wurtzite ZnO (P63mc) (-1.6% biaxial strain in the (0001) plane) was studied in DFT-PBEsol, where its a equals 3.178 angstrom, its lattice parameter c equals 5.298 angstrom, its crystal density equals 5.832 g cm⁻³, its ⟨dNN⟩ equals 1.959 angstrom, its minimum first-shell coordination distance d_min of O equals 1.959 angstrom and its distance from O to its farthest first-shell neighbor equals 1.963 angstrom. Experimentally, unstrained ZnO (P63mc) has a = 3.25, c = 5.204 Å (bulk). Experimentally, unstrained ZnO (zincite, P63mc) has a density of 5.6 g/cm³ (synthetic).
Within DFT-PBE, V12Ca2As4P3 (#174) is found to have a V/N of 14.8 Å3/atom.
Pb6S3Se2Te (P2/m) (-1% uniaxial strain along [100]) was studied in DFT-PBEsol, where its V/N equals 27.8 Å3/atom.
Within DFT-PBEsol, Mn2SO4 (P2/c) is found to have a mh* (harmonic average over directions) of 0.550 m_e and a maximum site-projected spin moment of 4.402 μB.
Within rigid-ion Morse (force field), MnZrO3 (R-3) (+0.8% uniaxial strain along [1-100]) is found to have a V/N of 12.7 Å3/atom.
Within rigid-ion Morse (force field), CrFeO3 (R3c) is found to have a K0 of 233 GPa.
Within DFT-PBE, delta-HAlO2 (#31) is found to have an a of 2.863 angstrom, a cell parameter along the b axis of 4.267 angstrom, a lattice parameter c of 4.772 angstrom, a crystal density of 3.418 g cm⁻³ and a ⟨dNN⟩ of 1.370 angstrom. In the lab, it shows a = 2.83 Å (single crystal, 295 K, single-crystal X-ray diffraction, on the paper's own axes) and a density of 3.533 g/cm³ (δ).
ZrCu (#166) was studied in MEAM (force field), where its total-energy difference E − E_Cm equals 256.9 meV atom⁻¹.
Within DFT-PBE, TiAs (#194) (initial structure: P63/mmc) is found to have a density of states within about 0.2 eV of the Fermi energy of 0.471 states/eV per atom, a Voigt–Reuss–Hill shear modulus of 71.79 GPa, a Hill Young's modulus EH of 179.2 GPa, an elastic constant C11 of 182.6 GPa, an elastic constant C12 of 74.93 GPa and an elastic constant C13 of 89.71 GPa.
Within DFT-r2SCAN, MgSiN2 (#166) is found to have a calculated smallest valence-to-conduction band gap at the same k-point of 5.967 eV. Experimentally, MgSiN2 (Pna21) has a smallest direct gap of 6.35 eV (film, optical transmittance).
CSi3 (#156) (uniaxial strain ∥ [0001]: +2.4%) was studied in DFT-PBEsol, where its density of states within about 0.2 eV of the Fermi energy equals 0.277 states/eV per atom, its mean Fermi speed equals 6.357 10⁵ m/s and its uniaxial stress (tension positive) equals 5.296 GPa.
Nb7TaP8 (#42) was studied in DFT-PBEsol, where its crystal density equals 7.198 g cm⁻³, its ⟨dNN⟩ equals 2.522 angstrom, its a equals 6.578 angstrom, its cell parameter along the b axis equals 13.29 angstrom, its lattice parameter c equals 11.39 angstrom and its ⟨dNN⟩ (P site, 6-fold coordination) equals 2.523 angstrom.
Within DFT-PBE, ZrHfSi2 (#26) is found to have an a of 3.797 angstrom, a cell parameter along the b axis of 5.285 angstrom, a lattice parameter c of 6.957 angstrom, a crystal density of 7.754 g cm⁻³, a ⟨dNN⟩ of 2.600 angstrom and a minimum first-shell coordination distance d_min of Zr of 2.727 angstrom.
A sheet of W3SSe5 was studied in HSE06@PBE, where its calculated band gap equals 2.14 eV.
Within PET-OMat-S (machine-learned potential), IrRuSi4 (#123) is found to have a K0 of 173 GPa.
InVCSn (#156) was studied in DFT-PBEsol, where its V/N equals 19.4 Å3/atom.
Ge2BiSbTe5 (#8) (+2% equibiaxial strain in (010)) was studied in DFT-PBE, where its total energy per atom referenced to zero strain equals 3.944 meV atom⁻¹ and its average in-plane normal stress (+ tensile, − compressive) equals 0.877 GPa.
Within DFT (LDA), GeSc2Se2Te2 (#160) (at 1 gigapascals) is found to have a V/N of 25.5 Å3/atom.
W3Mo (#225) (+2% equibiaxial strain in (001)) was studied in EAM (force field), where its total energy per atom referenced to zero strain equals 20.92 meV atom⁻¹ and its average in-plane normal stress (+ tensile, − compressive) equals 10.28 GPa.
Within DFT-PBE, a sheet of InGaSe2 (-1.6% uniaxial strain in its plane, at right angles to a shortest lattice vector) (remark: without LO-TO splitting) is found to have a maximum zone-center phonon frequency (no LO-TO splitting) of 263 cm-1.
Within DFT-PBEsol, TiHfPb2O6 (#123) (remark: doubtful: it includes the strain energy of another functional's geometry) is found to have a ΔHf of -2.42 eV atom⁻¹.
Within PET-MAD-S 1.6 (machine-learned potential), WVTi2Si8 (#21) is found to have a ΔHf of -0.44 eV atom⁻¹.
CuAu-ordered AlGaN2 was studied in SevenNet-0 (machine-learned potential), where its V/N equals 11.2 Å3/atom.
CrMoS6 (#225) was studied in PET-OMat-S (machine-learned potential), where its Voigt–Reuss–Hill shear modulus equals 20.53 GPa, its Hill Young's modulus EH equals 56.54 GPa, its elastic constant C11 equals 159.6 GPa, its elastic constant C12 equals 35.13 GPa and its elastic constant C44 equals 7.55 GPa.